First-principles data

crystal & space group & system & lab value & functional & remark & result \\
\hline
Hg$_{6}$TeS$_{3}$Se$_{2}$ & - & 2D slab, biaxial in-plane strain ε = +0.8% & - & PBEsol & - & theoretical E$_{g}$ (direct) 0.331 eV \\
La3YIn4 & P4/mmm & - & - & MACE-MPA-0 (machine-learned potential) & - & elastic stiffness c44 31.17 GPa; Hill-averaged Poisson ratio 0.355; longitudinal sound velocity v$_{l}$ (polycrystalline) 3.239 km/s; polycrystalline transverse sound velocity 1.537 km/s; Debye temperature from elastic constants 165.8 K \\
TaTi$_{5}$Sb$_{2}$ & P$\bar{4}$m2, no. 115 & - & - & HSE06 & doubtful: it includes the strain energy of another functional's geometry & formation energy from the elements -0.37 eV atom⁻¹ \\
AlCa$_{2}$Ba & Cmcm, no. 63 & in the BaCa$_{2}$Sn lattice & - & MACE-MPA-0 (machine-learned potential) & doubtful: it relaxed to a cell whose proportions differ from the given one's by over 8% & Voigt–Reuss–Hill shear modulus 7.74 GPa; Young's modulus (Voigt–Reuss–Hill average) 19.94 GPa; Hill-averaged Poisson ratio 0.288; longitudinal sound velocity v$_{l}$ (polycrystalline) 3.200 km/s; polycrystalline transverse sound velocity 1.746 km/s; Debye temperature from elastic constants 169.6 K \\
HgNiC$_{6}$N$_{6}$ & Fm$\bar{3}$m, no. 225 & in the NiZnC$_{6}$N$_{6}$ lattice & - & SG4 & - & theoretical E$_{g}$ (direct) 2.521 eV \\
C$_{2}$P$_{4}$O$_{4}$Se$_{3}$ & C2/c, no. 15 & - & - & rVV10 & doubtful & effective mass of electrons 0.96 m0 \\
ZnBeSeTe & I$\bar{4}$m2, no. 119 & - & - & HSE06 & - & theoretical energy band gap 2.46 eV \\
AlBaGeH & P3m1, no. 156 & uniaxially strained by +0.5% along [0001] & unstrained AlBaGeH (P3m1): volume 21.32 Å³/atom (300 K, diffraction) & PBEsol & - & volume 20.7 Å3/atom \\
PbGe3O8 & C2/m & - & - & SCAN & - & directional harmonic mean hole mass ⟨1/m$_{h}$*⟩⁻¹ 1.449 m0 \\
ScLu$_{3}$Ge$_{4}$ & Cm, no. 8 & +1% (010) biaxial strain & - & MACE-MPA-0 (machine-learned potential) & - & strain energy 2.061 meV atom⁻¹; average in-plane normal stress (+ tensile, − compressive) 1.531 GPa \\
HgTe (mercury(II) telluride) & P6$_{3}$/mmc, no. 194 & pressure: 4 GPa & HgTe (F-43m) at ambient pressure: volume 33.85 Å³/atom (diffraction) & vdW-DF2 & - & volume 35.9 Å3/atom \\
Sn$_{2}$CaS$_{3}$ & I4/mmm, no. 139 & - & - & PBEsol & - & Voigt–Reuss–Hill shear modulus 33.29 GPa; Young's modulus (Voigt–Reuss–Hill average) 84.39 GPa; elastic stiffness c11 106.7 GPa; elastic stiffness c12 58.11 GPa; elastic stiffness c13 17.06 GPa; elastic stiffness c33 146.3 GPa \\
Hf (hafnium metal) & Im$\bar{3}$m, no. 229 & - & - & LDA & - & DOS near E$_{F}$ (about ±0.2 eV) 1.893 states/eV per atom; average electron speed at the Fermi level 4.015 10⁵ m/s \\
PbGe$_{4}$S$_{3}$Te$_{2}$ & I4mm, no. 107 & - & - & HSE06 & - & theoretical E$_{g}$ (direct) 0.383 eV \\
CaNi2Ga & P63/mmc & - & - & HSE06 & without LO-TO splitting & top zone-centre optical mode 263 cm⁻¹ \\
ordered Sc$_{0.625}$Ga$_{0.375}$N & Cmmm, no. 65 & - & - & r2SCAN & - & formation energy from the elements -1.40 eV atom⁻¹ \\
wurtzite zinc monoselenide & - & uniaxially strained by -3% along [11$\bar{2}$0] & unstrained ZnSe (F-43m): electron mass 0.13 m_e & PBEsol & - & effective mass of electrons 0.10 m0 \\
Hf5Fe4Ga & P4/mmm & - & - & LDA & - & bulk modulus B 179 GPa \\
PbRb$_{2}$Se$_{2}$O$_{8}$ & R$\bar{3}$m, no. 166 & - & - & PBEsol & - & wavenumber of the lowest-lying optical phonon at the Brillouin zone centre (negative if imaginary) -36.63 cm⁻¹; average high-frequency dielectric constant 3.331; n$_{avg}$ (long-wavelength limit, mean over directions) 1.825; birefringence (n$_{e}$ − n$_{o}$) -0.110 \\
Sn$_{3}$P$_{4}$ & P$\bar{4}$3m, no. 215 & +1.6% (111) biaxial strain, out-of-plane dimension fixed & - & r2SCAN & - & theoretical energy band gap 1.06 eV \\
SnCd$_{4}$S$_{5}$ & R$\bar{3}$m, no. 166 & - & - & LDA & doubtful: the reference from which the result counts may be unsound & formation energy from the elements -0.58 eV atom⁻¹ \\
PbGeAs$_{2}$O$_{8}$ & C2/m, no. 12 & in the BaGeAs$_{2}$O$_{8}$ lattice & - & HSE06 & - & theoretical E$_{g}$ (direct) 4.946 eV \\
Ga$_{4}$Mn & Im$\bar{3}$m, no. 229 & applied [110]–[001] shear of +4.5% & - & LDA & not the ground state & magnetization M 0.08 Bohr magnetons per atom \\
Ca2CrAs3 & P-1 & - & - & PBEsol & - & calculated density 4.590 g/cm3; mean nearest-neighbor separation 2.501 angstrom; lattice constant a 6.084 angstrom; unit-cell edge length b 6.148 angstrom; lattice constant c 7.923 angstrom; As-site bond distance averaged over the first neighbor shell 2.296 angstrom \\